Calculated properties

formula, symmetry, system, theory, remark, result, experimental value
rhodochrosite (manganese carbonate), -, -, mBJ, -, magnetic moment 0.00 μB/atom, -
tetragonal IrRu₈, I4/mmm, -, DFT-r2SCAN, -, crystal density 13.49 g/cm3; average nearest-neighbor distance ⟨d_NN⟩ 2.672 Å; a-axis length 8.056 Å; c-axis lattice parameter 3.795 Å; mean distance between the ruthenium site and the 12 closest atoms 2.684 Å, -
monoclinic Cu₄Hf₂Te₅S, Cm, -, DFT-PBEsol, -, V/N 23.0 A^3/atom, -
TaW2SnS8, P3m1, +1% uniaxial strain along [11-20], rev-vdW-DF2, -, calculated band gap 0.00 eV, -
Nb7Co6, R-3m, -, mTASK, -, calculated band gap 0.00 eV, -
monoclinic Au₆In₂Bi, C2/m, -, DFT-HSE06, -, density of states within about 0.2 eV of the Fermi energy 0.299 states/eV per atom, -
Si, Ia-3, -, PET-MAD-S 1.6 (machine-learned potential), -, V/N 18.4 A^3/atom, volume 18.26 Å³/atom (diffraction)
trigonal GeSi₅, P3m1, -, PET-MAD-S 1.6 (machine-learned potential), -, V/N 20.6 A^3/atom, -
TiNb2Mo4, R3m, -, PET-OMAD-S (machine-learned potential), -, minimum optical phonon frequency ω_min at the Γ point (imaginary modes negative) 20.24 cm^-1, -
trigonal InSiS₃, P3̄1m, -, r2SCAN+D3(BJ), -, V/N 21.7 A^3/atom, -
POCl3, Pmn21, at 3 GPa, B3LYP, -, strong-absorption onset (α = 10 μm⁻¹) 7.074 eV; 589 nm reflectivity 6.834 %; RI at 589 nm 1.708; extinction coefficient κ (λ = 589 nm) 0.000; RI at 193 nm 1.979; extinction coefficient κ (λ = 193 nm) 0.000, -
tetragonal Nb₂MnIr₂NiAl₂, P4̄m2, -, DFT-PBEsol, -, density of states within about 0.2 eV of the Fermi energy 0.579 states/eV per atom, -
tetragonal CO₂ (carbon dioxide), P4₂/mnm, under an applied pressure of 4 GPa, vdW-DF3-opt1, -, calculated band gap 6.51 eV, -
cubic TbMn₄Au, F4̄3m, -, PET-OMat-S (machine-learned potential), not the ground state, ΔH_f 0.06 eV atom⁻¹, -
Zn2Fe3Ge, R-3m, spins parallel, PBEsol+SOC, -, magnetic moment 0.96 μB/atom, -
V7Mo2, C2/m, at 6 GPa, DFT-PBEsol, -, density of states within about 0.2 eV of the Fermi energy 1.287 states/eV per atom, -